First-principles data

* face-centered cubic Ti, +1.6% uniaxial strain along [110], other dimensions held: PBE density of states within about 0.2 eV of the Fermi level 1.761 states/eV per atom, mean Fermi velocity 3.303 10⁵ m/s, energy relative to the unstrained cell 1.537 meV/atom, uniaxial stress, positive in tension 2.691 GPa
* Co$_2$NiSi$_6$ in No. 71, +1% uniaxial strain along [001]: PBEsol density of states within about 0.2 eV of the Fermi level 0.236 states/eV per atom, energy relative to the unstrained cell 0.907 meV/atom, uniaxial stress, positive in tension 2.317 GPa
* Al2Cu in P4/mmm: SCAN density of states within about 0.2 eV of the Fermi level 0.282 states/eV per atom
* B2 AlRh in Pm-3m: PBEsol density of states within about 0.2 eV of the Fermi level 0.264 states/eV per atom, mean Fermi velocity 5.559 10⁵ m/s, shear modulus (Hill average) 100.1 GPa, Young's modulus (Hill average) 259.7 GPa, Poisson's ratio (Hill average) 0.297, longitudinal speed of sound in a polycrystal 6.493 km/s
* CoAgGe2 in Pmn21: PBEsol density of states within about 0.2 eV of the Fermi level 0.498 states/eV per atom
* CaMnBi$_2$ in No. 129, +1.5% shear strain between [110] and [001]: PBEsol (remark: not the ground state) density of states within about 0.2 eV of the Fermi level 0.680 states/eV per atom, spin polarisation near the Fermi level -18.25 %, largest spin moment on one atom 3.653 μB [observed: unstrained CaMnBi2 (P4/nmm): ordered moment = 3.68 μB (single crystal, for Mn, 50 K, single-crystal neutron diffraction)]
* L10 NiFe in No. 123: optB88-vdW density of states within about 0.2 eV of the Fermi level 0.642 states/eV per atom, mean Fermi velocity 4.353 10⁵ m/s, spin polarisation near the Fermi level -29.11 %, largest spin moment on one atom 2.500 μB [observed: Fe0.5Ni0.5 (alloy, Fm-3m): ordered moment = 2.6 μB (for Fe, neutron diffraction and magnetometry)]
* Nb$_3$CN$_2$ in No. 164, -1.2% biaxial strain in the (0001) plane: PBE density of states within about 0.2 eV of the Fermi level 0.438 states/eV per atom
* ordered Cd$_{0.5}$Mg$_{0.5}$S$_{0.75}$Te$_{0.25}$ in No. 47: r2SCAN density of states within about 0.2 eV of the Fermi level 0.057 states/eV per atom
* α-SnO in P4/nmm, -0.8% biaxial strain in the (001) plane: PBE+D3(BJ) density of states within about 0.2 eV of the Fermi level 0.048 states/eV per atom, energy relative to the unstrained cell 1.395 meV/atom, mean in-plane stress, positive in tension -1.379 GPa
* YbMn2Sb2 in P-3m1: WC (remark: doubtful: the average over energy may be far from the value at the Fermi level itself, and can even change the other way) density of states within about 0.2 eV of the Fermi level 0.953 states/eV per atom
* WTiSe4, sheet: vdW-DF-C09 density of states within about 0.2 eV of the Fermi level 0.520 states/eV per atom
* Mn2Ni4ZnGe in C2/m, +2.4% uniaxial strain along [001]: LDA density of states within about 0.2 eV of the Fermi level 0.540 states/eV per atom, spin polarisation near the Fermi level -11.75 %, largest spin moment on one atom 3.467 μB
* Ag$_2$CuIn in No. 156, +4.5% shear strain between [11-20] and [0001]: r2SCAN density of states within about 0.2 eV of the Fermi level 0.269 states/eV per atom, mean Fermi velocity 10.68 10⁵ m/s, energy relative to the unstrained cell 3.227 meV/atom, shear stress 1.340 GPa
* ordered Hf$_{0.8}$Ti$_{0.2}$N in No. 139: vdW-DF density of states within about 0.2 eV of the Fermi level 0.368 states/eV per atom
* ZrTaSi2 in R-3m: PBE density of states within about 0.2 eV of the Fermi level 0.586 states/eV per atom, mean Fermi velocity 4.244 10⁵ m/s, shear modulus (Hill average) 56.82 GPa, Young's modulus (Hill average) 149.5 GPa, elastic constant C11 212.2 GPa, elastic constant C12 76.73 GPa
* Pt$_2$CuAl in No. 119: PBE density of states within about 0.2 eV of the Fermi level 0.380 states/eV per atom, mean Fermi velocity 6.675 10⁵ m/s
* La2BiAlO6 in P4/mmm: LDA (remark: doubtful) density of states within about 0.2 eV of the Fermi level 0.323 states/eV per atom
* AgGaSSe in No. 38: r²SCAN+D3(BJ) density of states within about 0.2 eV of the Fermi level 0.200 states/eV per atom, mean Fermi velocity 9.048 10⁵ m/s
* NbMoSe$_4$ in No. 187: r²SCAN+rVV10 density of states within about 0.2 eV of the Fermi level 0.442 states/eV per atom
* Ca$_2$RuNbO$_6$ in No. 123, on the lattice of Sr2RuNbO6: PBE density of states within about 0.2 eV of the Fermi level 0.251 states/eV per atom, spin polarisation near the Fermi level -52.47 %, largest spin moment on one atom 0.869 μB
* ordered Sn$_{0.1}$Si$_{0.4}$Ge$_{0.5}$ in No. 160, -2% biaxial strain in the (0001) plane: GFN1-xTB (tight binding) density of states within about 0.2 eV of the Fermi level 0.089 states/eV per atom, energy relative to the unstrained cell 8.765 meV/atom, mean in-plane stress, positive in tension -2.914 GPa
* B2 MgSc in No. 221, +1.6% uniaxial strain along [110]: PBE density of states within about 0.2 eV of the Fermi level 1.248 states/eV per atom, mean Fermi velocity 3.126 10⁵ m/s, energy relative to the unstrained cell 1.192 meV/atom, uniaxial stress, positive in tension 1.159 GPa
* MnFeCoAl in F-43m: PBEsol density of states within about 0.2 eV of the Fermi level 1.015 states/eV per atom, mean Fermi velocity 0.950 10⁵ m/s, spin polarisation near the Fermi level 96.42 %, shear modulus (Hill average) 86.75 GPa, Young's modulus (Hill average) 229.5 GPa, elastic constant C11 256.6 GPa
* ordered Ta$_{0.5}$Nb$_{0.5}$C in No. 123: r2SCAN density of states within about 0.2 eV of the Fermi level 0.322 states/eV per atom, mean Fermi velocity 9.059 10⁵ m/s
* NbWSe$_2$Te$_2$ in No. 187, -1.5% uniaxial strain along [11-20]: r2SCAN density of states within about 0.2 eV of the Fermi level 0.557 states/eV per atom
* ordered Si$_{0.5}$Ge$_{0.5}$ in No. 194: PBEsol (remark: doubtful) density of states within about 0.2 eV of the Fermi level 0.351 states/eV per atom
* ReSeTe in P-6m2: r²SCAN+rVV10 density of states within about 0.2 eV of the Fermi level 0.659 states/eV per atom, spin polarisation near the Fermi level 32.01 %, largest spin moment on one atom 0.922 μB
* NiCu$_2$Al in No. 65: r2SCAN density of states within about 0.2 eV of the Fermi level 0.474 states/eV per atom, mean Fermi velocity 5.157 10⁵ m/s
* Ta$_3$Re$_7$ in No. 156: AM05 density of states within about 0.2 eV of the Fermi level 0.909 states/eV per atom
* Ta$_3$W$_3$N$_4$ in No. 99: PBEsol density of states within about 0.2 eV of the Fermi level 0.275 states/eV per atom
* WC-type NbN in P-6m2: RPBE density of states within about 0.2 eV of the Fermi level 0.108 states/eV per atom